Calculated properties

[r²SCAN] CaRu4Sb12 (Im-3): atomic volume = 23.9 Å3/atom
[r²SCAN] Mg₂Rh₅ZnP₂ (P4/mbm): atomic volume = 14.3 Å3/atom
[r²SCAN] BaPtTaO₆ (P312): atomic volume = 15.6 Å3/atom
[r²SCAN] MgHfZrZn (P4mm): atomic volume = 20.2 Å3/atom
[r2SCAN+rVV10] TiHSeBr (R3m): atomic volume = 16.8 Å3/atom
[r2SCAN+U+rVV10] Fe₂RuBr₈ (C2/m): atomic volume = 28.5 Å3/atom
[r2SCAN+rVV10] C₁₆H₉N₃O₂ (Cc): atomic volume = 9.8 Å3/atom
[r²SCAN] CaY₂GeC (P4/mmm): atomic volume = 22.6 Å3/atom
[r²SCAN] Y₃Al₃Ge₂ (Cmcm): atomic volume = 22.0 Å3/atom
[r²SCAN] MnRuIr₂ (P4/mmm): atomic volume = 13.8 Å3/atom
[r2SCAN+rVV10] In(HF₂)F₂ (C2/c): atomic volume = 11.6 Å3/atom
[r²SCAN] La₂InF₂ (I4/mmm): atomic volume = 22.6 Å3/atom
[r²SCAN] Fe₂NiRh (Pmmm): atomic volume = 12.4 Å3/atom
[r2SCAN+rVV10] CsSrAs (Pnma): atomic volume = 36.8 Å3/atom
[r²SCAN] D-type Er₂Si₂O₇: atomic volume = 12.6 Å3/atom; vs experimental value: volume = 12.69 Å³/atom (diffraction)
[r²SCAN] Y₂Mn₄Al₃C₃ (C2/c): atomic volume = 13.9 Å3/atom